Calculated properties

We ran DFT-r2SCAN on Mg<sub>2</sub>Pd<sub>3</sub>Cu<sub>3</sub> in Pmmm and found that its unit-cell edge length a is 3.900 Å, its unit cell dimension b is 4.006 Å and its c-axis lattice parameter is 7.137 Å.
We ran mBEEF on a neutral H interstitial in Al3PAs2 in I-4m2 (30-atom cell) and found that its strong optical absorption onset E<sub>onset</sub> at 10 μm⁻¹ is 3.483 eV, its R at 589 nm is 23.78 %, its n at 589 nm is 2.888, its k (589 nm) is 0.201, its n at 193 nm is 1.636 and its k (193 nm) is 2.874.
When the (100) facet of Cu<sub>8</sub>P in I4/mmm (15.1 Å thin film) is calculated with DFT-HSE06, the vacuum work function is 4.17 eV.
Measurements on GaN (P63mc) find a volume of 11.52 Å³/atom (diffraction). We ran PET-OMat-S (machine-learned potential) on rock-salt GaN in Fm-3m and found that its average volume per atom is 9.8 Å³/atom.